Computed values

Within PBEsol, GeSnO$_{4}$ [Cmmm, no. 65] (remark: doubtful: it includes the strain energy of another functional's geometry) is found to have an energy of formation of -1.71 eV/atom.
Within PW91, BaSrZrTiO$_{6}$ [Pmm2, no. 25] is found to have a mean electron mass of 0.61 m_e.
alpha-lithium aluminum oxide (+2% biaxial strain in the (0001) plane) was studied in rigid-ion Morse (force field), where its lowest optical phonon at the zone centre (negative if imaginary) equals 280.1 cm⁻¹.
CdZn$_{5}$O$_{6}$ [Cm, no. 8] (-2% uniaxial strain along [100]) was studied in PBE, where its lattice constant a equals 12.04 Å, its lattice constant b equals 3.353 Å, its lattice constant c equals 8.004 Å, its density equals 5.683 g/cm³, its mean distance to the nearest neighbour equals 2.012 Å and its shortest distance from O to its first shell of neighbours equals 1.971 Å.
titanium dioxide [P4$_{2}$/nmc, no. 137] (at 8 GPa) was studied in GFN1-xTB (tight binding) (remark: doubtful: it relaxed to a cell whose proportions differ from the given one's by over 8%), where its lowest optical phonon at the zone centre (negative if imaginary) equals 140.6 cm⁻¹.
Within r2SCAN+rVV10, CrNbS$_{4}$ [P$\bar{6}$m2, no. 187] (-1.2% biaxial strain in the (0001) plane) (remark: doubtful) is found to have a density of states within about 0.2 eV of the Fermi level of 0.410 states/eV per atom, an energy relative to the unstrained cell of 4.147 meV/atom and a mean in-plane stress, positive in tension of -3.170 GPa.
Within PBEsol, Cd4HgTe5 [Imm2] is found to have a calculated smallest direct gap of 0.315 eV. In experiments on Cd4HgTe5 (alloy, F-43m), the band gap is 1.05 eV (300 K, optical transmission).
VMoO5 [I4mm] was studied in PBEsol, where its volume equals 16.3 Å³/atom. Experimentally, VMoO5 (P4/n) has a volume of 13.30 Å³/atom (diffraction).
SnGe$_{3}$Si$_{12}$ [R3m, no. 160] was studied in PET-MAD-S 1.6 (machine-learned potential), where its energy of formation equals 0.05 eV/atom.
Within PBE, perovskite potassium zinc fluoride [Pm$\bar{3}$m, no. 221] (-1.5% uniaxial strain along [001]) is found to have a mean electron mass of 0.44 m_e.
Within PBE, RuCoAl$_{2}$ [Fm$\bar{3}$m, no. 225] is found to have a mean Fermi velocity of 4.718 10⁵ m/s, a shear modulus (Hill average) of 112.0 GPa, a Young's modulus (Hill average) of 281.0 GPa, an elastic constant C11 of 322.2 GPa, an elastic constant C12 of 124.9 GPa and an elastic constant C44 of 121.9 GPa.
hcp niobium [P6$_{3}$/mmc, no. 194] was studied in LDA, where its density of states within about 0.2 eV of the Fermi level equals 1.335 states/eV per atom and its mean Fermi velocity equals 5.089 10⁵ m/s.
rutile hafnia was studied in rSCAN, where its mean electron mass equals 0.77 m_e.
Within RPBE, Zr2Al3C4 [P63/mmc] (+2% uniaxial strain along [11-20]) is found to have a density of states within about 0.4 eV of the Fermi level of 0.115 states/eV per atom.
TaCu [R$\bar{3}$m, no. 166] (+0.75% biaxial strain in the (0001) plane) was studied in PBEsol, where its density of states within about 0.2 eV of the Fermi level equals 0.760 states/eV per atom, its mean Fermi velocity equals 5.314 10⁵ m/s and its mean in-plane stress, positive in tension equals 2.641 GPa.
A sheet of HfVS3Se (on the lattice of HfSnS3Se) was studied in rev-vdW-DF2, where its net moment equals 0.17 μB/atom.
WRe3Se2Te6 [P3m1] was studied in rVV10, where its energy of formation equals 0.14 eV/atom.
Within HSE06, a sheet of GeSb$_{2}$Se$_{4}$ is found to have a calculated smallest direct gap of 0.616 eV.
AgGeN [P6$_{3}$mc, no. 186] was studied in PET-OMat-S (machine-learned potential) (remark: without LO-TO splitting), where its top optical phonon equals 528 cm-1.
Within r2SCAN+D3(BJ), yttrium monochloride [P6$_{3}$mc, no. 186] is found to have a volume of 25.9 Å³/atom.
WMoS3Se [P3m1] (+0.8% biaxial strain in the (0001) plane) was studied in PBE+D3(BJ), where its energy relative to the unstrained cell equals 1.796 meV/atom and its mean in-plane stress, positive in tension equals 2.138 GPa.
Within PBEsol, MgBe2N2 [P-3m1] is found to have a density of 3.081 g/cm³, a mean distance to the nearest neighbour of 1.851 Å, a lattice constant a of 2.939 Å, a lattice constant c of 5.067 Å and a mean distance from the N site to its 4 nearest neighbours of 1.767 Å. Experiment gives MgBe2N2 (P-3m1) a = 2.955, c = 5.088 Å (diffraction).
cubic potassium bismuthide was studied in LDA, where its bulk modulus equals 16 GPa.
Within PBEsol, MnCoPdNi [Pmm2] is found to have a density of states within about 0.2 eV of the Fermi level of 0.863 states/eV per atom, a mean Fermi velocity of 2.656 10⁵ m/s, a spin polarisation near the Fermi level of -40.71 % and a largest spin moment on one atom of 3.349 μB.